Calculated properties

trigonal K3U2ZrO9 [P3m1]; r2SCAN+U; magnetisation: 0.051 T
CaMg30VO32 [P4/mmm]; r2SCAN+U; magnetisation: 0.058 T
MnSe2I12 [C2/m]; r2SCAN+U+rVV10; magnetisation: 0.075 T; spin polarisation at Fermi level: 58 %
BaSrCoF6 [P-31c]; r2SCAN+U; magnetisation: 0.22 T
tetragonal Na3UF8 [I4/mmm]; r2SCAN+U; magnetisation: 0.074 T
rhombohedral Cs2Cu3IrF12 [R-3m]; r2SCAN meta-GGA; magnetisation: 0.080 T
tetragonal HfMoO4 [I4_1/amd]; r2SCAN+U; magnetisation: 0.37 T
tetragonal VWO4 [I4_1md]; r2SCAN+U; magnetisation: 0.53 T
tetragonal LaFe2Ge2 [I4/mmm]; r2SCAN meta-GGA; magnetisation: 0.69 T; spin polarisation at Fermi level: -41 %
kagome-staircase nickel orthovanadate; r2SCAN+U; magnetisation: 0.17 T
MnV2Se2S2 [C2/m]; r2SCAN meta-GGA; magnetisation: 0.090 T
rhombohedral MgCr3VS8 [R3m]; r2SCAN meta-GGA; magnetisation: 0.43 T
monoclinic Ba2CeTaO6 [C2/m]; r2SCAN+U; magnetisation: 0.073 T
Mn3GeO6 [R3]; r2SCAN+U; magnetisation: 0.34 T
tetragonal MnFe4SiB2 [I4/mcm]; r2SCAN meta-GGA; magnetisation: 1.63 T; spin polarisation at Fermi level: -18 %; vs measured: MnFe4SiB2 (alloy, tetragonal Cr5B3 type, I4/mcm): saturation moment per atom 1.065 μB (5 K, SQUID magnetometry)
Y7Pt3 [P63mc]; r2SCAN meta-GGA; magnetisation: 0.11 T; spin polarisation at Fermi level: 24 %
Sc2In [P63/mmc]; r2SCAN meta-GGA; magnetisation: 0.16 T; spin polarisation at Fermi level: 81 %
monoclinic BaIrO3 (barium iridate) [C2/c]; r2SCAN meta-GGA; magnetisation: 0.17 T; spin polarisation at Fermi level: -76 %; vs measured: BaIrO3 (9R, C2/m): saturation moment per atom 0.006 μB (single crystal, weak ferromagnetism, approximate, below Tc)
2H-barium cobaltite; r2SCAN+U; magnetisation: 0.18 T
tetragonal Ba3Ti2O6 [I4/mmm]; r2SCAN+U; magnetisation: 0.092 T; spin polarisation at Fermi level: 38 %
perovskite SrIrO3 [Pnma]; r2SCAN meta-GGA; magnetisation: 0.19 T; spin polarisation at Fermi level: -87 %
K3GdV2O8 [P21/m]; r2SCAN meta-GGA; magnetisation: 0.38 T
full-Heusler Co2MnGe; r2SCAN meta-GGA; magnetisation: 1.27 T; spin polarisation at Fermi level: 80 %; vs measured: saturation magnetisation 1.307 T (bulk)
orthorhombic SrRuO3 (SRO) [Pnma]; r2SCAN meta-GGA; magnetisation: 0.38 T; spin polarisation at Fermi level: -100 %; vs measured: saturation magnetisation 0.201 T (orthorhombic perovskite, low-temperature value)
hexagonal Ni2Mo3O8 [P6_3mc]; r2SCAN+U; magnetisation: 0.33 T
Co2MnAl [Fm-3m]; r2SCAN meta-GGA; magnetisation: 1.06 T; spin polarisation at Fermi level: 37 %; vs measured: saturation magnetisation 0.988 T (bulk)
Ba2MnReO6 [Fm-3m]; r2SCAN meta-GGA; magnetisation: 0.34 T; spin polarisation at Fermi level: -100 %; vs measured: saturation moment per atom 0.391 μB
orthorhombic ZnVO3 [Cmcm]; r2SCAN+U; magnetisation: 0.17 T